First-principles data

According to PET-OMat-S (machine-learned potential), Au1 Mn2 Ru1 Sb2 (P-4m2, no. 115) (+2% uniaxial strain along [110]) has an atomic volume of 20 Å³ per atom.
According to DFT (PBEsol), Cd1 Pb1 Se3 Sn2 Te1 (Pmmm, no. 47) has an atomic volume of 27 Å³ per atom.
According to PBEsol+D3, LaSiO (R-3m) has an atomic volume of 19 Å³ per atom.
According to MACE-MPA-0 (machine-learned potential), Co9 Mo1 Ta2 (R3m, no. 160) has an atomic volume of 12 Å³ per atom.
At the DFT (PBEsol) level, Co3 Cu1 (P-6m2, no. 187) shows an atomic volume of 11 Å³ per atom.
At the HSE06 hybrid DFT level, Ag1 Cu3 Pb2 Te6 (P1, no. 1) shows an atomic volume of 31 Å³ per atom.
At the r2SCAN meta-GGA level, Cr2 Ge1 Mo1 (Ama2, no. 40) shows an atomic volume of 13 Å³ per atom.
According to MACE-MPA-0 (machine-learned potential), B-Ta2O5 (+2.25% uniaxial strain along [100]) has an atomic volume of 12 Å³ per atom. Experiment gives unstrained Ta2O5 (Pmmm) a volume of 12.73 Å³/atom (diffraction).